Y3CoTe (space group P21/m) by GGA-PBEsol => near-Fermi-level density of states (DOS, window half-width ≈ 0.2 eV) 0.815 states/eV per atom, G$_{Hill}$ 32.52 GPa, polycrystalline Young's modulus (Hill) 83.37 GPa, Poisson's ratio (Voigt–Reuss–Hill average) 0.282, isotropic aggregate V$_{P}$ 4.202 km s⁻¹, polycrystalline transverse sound velocity 2.316 km s⁻¹
Sc$_{2}$InN$_{3}$ (space group P4/nmm), (1 0 0) surface, slab thickness = 8.0 Å by r²SCAN => work function 3.62 eV
Ag$_{2}$CuPS$_{4}$ (space group I-4), (1 0 0) surface, slab thickness = 8.3 Å by HSE03 => EA 3.85 eV
CoPTe (space group P21/c) by r²SCAN (remark: doubtful: the gap is so narrow that the bands may be crossed or inverted) => theoretical smallest direct gap 0.555 eV
Cd$_{5}$ZnSTe$_{5}$ (space group P3m1), In-on-Cd substitution (site 4 of 5), 1 of 15 replaced by HSE06 (remark: doubtful) => net spin magnetization integrated over the cell 0.500 μB, maximum local spin moment 0.160 μB
BaTi$_{2}$Nb$_{2}$O$_{6}$ (space group Cmmm) by r²SCAN => lattice parameter a 5.795 Å, lattice constant b 5.807 Å, c-axis lattice parameter 8.207 Å
Hf3ZrIn3 (space group P63/m), (0001) surface, 12.5 Å film by HSE06 => near-Fermi-level density of states (DOS, window half-width ≈ 0.2 eV) 0.569 states/eV per atom
SrCa$_{2}$In$_{4}$O$_{9}$ (space group R32) by r²SCAN => formation energy per atom -2.29 eV/atom
NbSe$_{2}$ (space group P6$_{3}$/mmc), Pt-on-Nb substitution (site 2 of 2), 1 of 16 replaced by r2SCAN+D3(BJ) (remark: doubtful: the cells may differ in a second way, such as a distortion that only some of them made, so their differences needn't come from the stated change) => ΔE$_{sub}$ 2.37 eV
B2 FeAl, Pt-on-Fe substitution, x_Pt = 12.5% by PBEsol+DMFT (remark: doubtful: the result may owe much to the strain of another method's geometry) => largest persistent d-electron local moment in the paramagnet 0.812 μB, max. instantaneous d moment 1.830 μB
ordered In$_{0.5}$Ga$_{0.5}$Sb (space group C222), neutral Ga vacancy (site 2 of 2), simulation box of 36 atoms by r²SCAN => average outward displacement of the defect's nearest neighbors 0.154 Å, displacement d$_{max}$ of the most displaced host atom 0.228 Å
Cs$_{2}$SnBr$_{4}$I$_{2}$ (space group I4/mmm), (1 0 0) surface, slab thickness = 4.0 Å by r²SCAN => surface energy σ 0.11 J m-2
NbNiSi (space group Imma), neutral Nb vacancy, 36-atom cell, chemical potentials of the pure elements by GGA-PBEsol => formation energy 3.20 eV
HfNb3V2N6 (space group P3m1), Pb substituting for Hf, 1 in 4 by r2SCAN+SOC (remark: doubtful: it includes the strain energy of another functional's geometry) => ΔE$_{sub}$ 7.03 eV
L12 Ni$_{3}$Si, Cd-on-Ni substitution, 1 of 24 replaced by HSEsol => near-Fermi-level density of states (DOS, window half-width ≈ 0.4 eV) 0.213 states/eV per atom
ZnSe (space group P4$_{2}$/mnm), (0 0 1) surface, slab thickness = 12.0 Å by Stillinger-Weber (force field) => surface energy σ 0.87 J m-2; vs expt.: ZnSe (F-43m): surface energy 0.6 J/m² ((110) face, fracture energy, fracture experiments)
BaCu$_{3}$S$_{3}$ (space group R-3), Cl-on-S substitution, 1 of 12 replaced by optB88-vdW (remark: doubtful: the average over energy may be far from the value at the Fermi level itself, and can even change the other way) => near-Fermi-level density of states (DOS, window half-width ≈ 0.4 eV) 0.500 states/eV per atom
NaAgC$_{2}$ (space group P4/mmm) by GGA-PBEsol (remark: without LO-TO splitting) => top zone-centre optical mode 1987 cm^-1; vs expt.: highest zone-centre phonon 1965 cm⁻¹ (powder, Raman)
ZrTaCo4 (space group F-43m), Hf substituting for Zr, 1 in 4 by GAM => near-Fermi-level density of states (DOS, window half-width ≈ 0.4 eV) 1.529 states/eV per atom, degree of spin polarisation around E$_{F}$ -29.14 %, net spin magnetization integrated over the cell 16.95 μB, maximum local spin moment 1.344 μB
LiMgN (space group F-43m) by HSE06 => lattice parameter a 4.949 Å, density 2.479 g/cm^3, average distance from each atom to its closest neighbor 2.143 Å, shortest nearest-neighbor distance 2.143 Å; vs expt.: a = 4.97 Å (filled zincblende); LiMgN (antifluorite type): density 2.41 g/cm³
orthorhombic TiNiSi, neutral Si-on-Ni antisite, 24-atom cell, chemical potentials of the pure elements by MACE-MPA-0 (machine-learned potential) => formation energy 1.00 eV
ordered Mg$_{1.5}$Zn$_{1.5}$La (space group R3m), neutral La-on-Mg antisite (next to 4 La, 4 Mg and 6 Zn), simulation box of 32 atoms by r²SCAN => near-Fermi-level density of states (DOS, window half-width ≈ 0.4 eV) 0.468 states/eV per atom
Ga8Te3Se5 (space group Pm), Br substituting for Te (site 1 of 3), 1 in 6 by r2SCAN+D3(BJ) => lattice parameter a 6.688 Å, lattice constant b 3.882 Å, c-axis lattice parameter 16.36 Å, relative change in volume per atom -0.808 %
FeC6N6H8O2 (space group C2/m), Si substituting for N (next to 2 C), 1 in 12 by vdW-DF2 => net spin magnetization integrated over the cell 9 μB, maximum local spin moment 3.687 μB